First-principles data

formula	space group	case	theory	remark	result	experiment
Au3As	Pm-3m	-	PBE	doubtful	average Fermi velocity 9.222 10⁵ m/s	-
PtNi3Ge2Si2	P4mm	-	rVV10	doubtful: it includes the strain energy of another functional's geometry	enthalpy of formation -0.2 eV per atom	-
AlCoPtNi	Pmmm	-1% uniaxial strain along [001]	EAM (force field)	-	V/N 13 Å^3/atom	-
rocksalt VC	-	biaxial ε_∥ = -0.8%, (001) plane	GFN1-xTB (tight binding)	-	V/N 9 Å^3/atom	unstrained VC (Fm-3m): volume 9.14 Å³/atom (diffraction)